First-principles data

Calculations on orthorhombic MgZn₄SeTe₄ (space group Imm2, no. 44) (under uniaxial strain of -1.2% in the [001] direction) with DFT (PBE) yield a volume of 29.1 Å³/atom.
Calculations on cubic SrH₂ (strontium dihydride) (space group Fm3̄m, no. 225) with DFT (PBE) yield a volume of 16.9 Å³/atom. In the lab, SrH2 (Pnma) shows a volume of 14.93 Å³/atom (293 K, diffraction).
With DFT (PBEsol), we obtain for TaNbO5 (space group I4mm) a volume of 18.8 Å³/atom.
Calculations on rhombohedral InAlO₃ (space group R3, no. 146) with SevenNet-0+D3(BJ) (machine-learned potential) yield a volume of 10.6 Å³/atom.
With PET-OMat-S (machine-learned potential), we obtain for MgCd2SeTe2 (space group P3m1) (-1.6% uniaxial strain along [1-100]) a volume of 33.0 Å³/atom.
With r2SCAN meta-GGA, we obtain for zinc-blende GaSb (space group F-43m) (-1.6% uniaxial strain along [001]) a volume of 28.7 Å³/atom.
With PET-OMat-S (machine-learned potential), we obtain for trigonal Cu₇GeSi (space group P3m1, no. 156) a volume of 12.4 Å³/atom.
With PET-OMat-S (machine-learned potential), we obtain for rhombohedral ZrTiNb₂N₄ (space group R3m, no. 160) ((0001)-plane biaxial strain: -1%) a volume of 10.9 Å³/atom.
With PBE+D3(BJ), we obtain for trigonal Ga₂AlAsSb₂ (space group P3m1, no. 156) a volume of 26.7 Å³/atom.
With DFT (PBE), we obtain for rhombohedral VTaC₂ (space group R3̄m, no. 166) a volume of 10.2 Å³/atom.
With DFT (PBEsol), we obtain for trigonal SbAlNP (space group P3m1, no. 156) a volume of 18.7 Å³/atom.
With DFT (PBEsol), we obtain for L10 TiGa (space group P4/mmm, no. 123) a volume of 15.1 Å³/atom.
With SevenNet-0 (machine-learned potential), we obtain for L12 NiPt₃ a volume of 14.6 Å³/atom.
Calculations on trigonal GeIn₃SbS₇ (space group P3m1, no. 156) with rVV10 yield a volume of 23.3 Å³/atom.
With PET-MAD-S 1.6 (machine-learned potential), we obtain for simple cubic elemental antimony (1.5 GPa) a volume of 28.5 Å³/atom. In experiments on Sb (Pm-3m) at ambient pressure, the volume is 31.55 Å³/atom (diffraction).
With PET-OMAD-S (machine-learned potential), we obtain for tetragonal YCu₄Al₈ (space group I4/mmm, no. 139) (under uniaxial strain of +1.5% in the [110] direction) a volume of 15.0 Å³/atom.
With SevenNet-l3i5 (machine-learned potential), we obtain for hcp Al (space group P63/mmc) (at 4.5 GPa) a volume of 15.6 Å³/atom. In experiments on Al (Fm-3m) at ambient pressure, the volume is 16.41 Å³/atom (diffraction).
With PET-OMAD-S (machine-learned potential), we obtain for orthorhombic TiNb₄VN₆ (space group Pmm2, no. 25) a volume of 10.0 Å³/atom.
With CHGNet 0.3.0 (machine-learned potential), we obtain for tetragonal NbP (niobium monophosphide) (space group I4₁md, no. 109) a volume of 16.2 Å³/atom.
With SevenNet-l3i5 (machine-learned potential), we obtain for TaSi2C3 (space group P3m1) a volume of 11.7 Å³/atom.
With Tersoff (force field), we obtain for Ge9Si (space group R3m) (-0.5% biaxial strain in the (0001) plane) a volume of 22.2 Å³/atom.
Calculations on rhombohedral NiPtF₆ (space group R3̄, no. 148) ((0001)-plane biaxial strain: +1.5%) with PET-OMat-S (machine-learned potential) yield a volume of 13.0 Å³/atom. When unstrained NiPtF6 (R-3) is measured, the volume is 12.00 Å³/atom (diffraction).
Calculations on rhombohedral AlBNAs (space group R3m, no. 160) with PET-OMat-S (machine-learned potential) yield a volume of 12.7 Å³/atom.
Calculations on orthorhombic TiTaNbN₃ (space group Imm2, no. 44) ((010)-plane biaxial strain: +3.6%) with SevenNet-0 (machine-learned potential) yield a volume of 11.0 Å³/atom.
With PET-OMAD-S (machine-learned potential), we obtain for hexagonal WMoN₂ (space group P6₃/mmc, no. 194) a volume of 9.9 Å³/atom.
With MACE-MPA-0 (machine-learned potential), we obtain for monoclinic Fe₂PtNi₂ (space group Cm, no. 8) ((001)-plane biaxial strain: +1.5%) a volume of 12.6 Å³/atom.
Calculations on YSc4N5 (space group R-3m) (-4.5% biaxial strain in the (0001) plane) with PET-OMAD-S (machine-learned potential) yield a volume of 10.9 Å³/atom.
Calculations on trigonal In₂Ga₂SSe₃ (space group P3m1, no. 156) with DFT-LDA yield a volume of 25.2 Å³/atom.
With MACE-MPA-0+D3(BJ) (machine-learned potential), we obtain for AlBiO3 (space group R-3) (-1.2% biaxial strain in the (0001) plane) a volume of 14.0 Å³/atom.
With DFT-LDA, we obtain for trigonal GaB₅N₄As₂ (space group P3m1, no. 156) (4 GPa) a volume of 10.3 Å³/atom.
With r2SCAN meta-GGA, we obtain for trigonal Ti₃Mo₃C₂P₄ (space group P3̄m1, no. 164) a volume of 13.3 Å³/atom.
Calculations on trigonal In₂Ga₃AlN₆ (space group P3m1, no. 156) ((112̄0)-plane biaxial strain: -0.8%) with PET-MAD-S 1.6 (machine-learned potential) yield a volume of 12.4 Å³/atom.